Simulation summary

With HSE06, we obtain for lanthanum indium oxide (La₃InO₆) in Cmc2₁ a volume of 16.4 Å³ per atom.
Calculations on Ge₅Te₃SeS in R3m with r²SCAN+rVV10 yield a magnetic moment of 0.00 μB per atom.
With DD-r²SCANH with spin-orbit coupling, we obtain for orthorhombic LaScO3 in Pnma a computed band gap of 6.64 eV. Experimentally, it has a band gap of 6.0 eV (onset of optical conductivity).
With Boltzmann equation in PET-OMat, on a structure that the potential relaxed and DFT didn't, we obtain for CuHgGe₂O₆ in P2₁/c (temperature: 300) a share of the lattice thermal conductivity that is tunnelling between modes at 300 K by the Boltzmann equation in a learned potential of 38.22 %, a share of the heat-carrying phonons' scattering that is by four-phonon collisions at 300 K by the Boltzmann equation in a learned potential of 11.4 %, a free path beyond which half of the heat is carried at 300 K by the Boltzmann equation in a learned potential of 7.4 nm, a lattice thermal conductivity along a at 300 K by the Boltzmann equation in a learned potential of 0.90 W/(m K), a lattice thermal conductivity along b at 300 K by the Boltzmann equation in a learned potential of 1.01 W/(m K) and a lattice thermal conductivity along c at 300 K by the Boltzmann equation in a learned potential of 1.47 W/(m K).
With PBEsol, we obtain for intermetallic Sc₂HfTaOs₄ in P4/mmm a phonon-limited resistivity at 300 K along the best direction, with spin-orbit coupling of 4.90 μΩ cm, a ratio of the highest to the lowest resistivity by direction, with spin-orbit coupling of 1.04, a phonon-limited resistivity at 77 K by Ziman's formula, with spin-orbit coupling of 0.76 μΩ cm, a rise of the phonon-limited resistivity with temperature at 300 K, with spin-orbit coupling of 0.365 % per K, a Drude lifetime of the electrons at 300 K, with spin-orbit coupling of 40.3 fs and a plasma energy in PBEsol, with spin-orbit coupling of 4.91 eV.
With r2SCAN, we obtain for barium iridium oxide (Ba₃IrO₆) in C2/m a computed band gap of 0.81 eV.
Calculations on Ga₂SiS in R3m with r2SCAN yield a magnetic moment of 0.00 μB per atom.
With r2SCAN, we obtain for YRuSi3 in I4mm a magnetic moment of 0.00 μB per atom.
With r²SCAN+rVV10, we obtain for As2SeS2 in Pnma a bulk modulus of 18 GPa.
With r²SCAN+rVV10, we obtain for intermetallic TiNb₂(221) in P2₁/m a work function of 3.61 eV.
Calculations on Mo₂Si₂O₇ in C2/m with r²SCAN+U yield a volume of 11.8 Å³ per atom.
With HSE06, we obtain for chalcopyrite CuBS₂ a computed least direct gap of 2.74 eV, a density of 4.06 g/cm³ and an energy above competing phases of -47 meV/atom. In experiments on it, the band gap is 3.61 eV (powder, UV-Vis diffuse reflectance).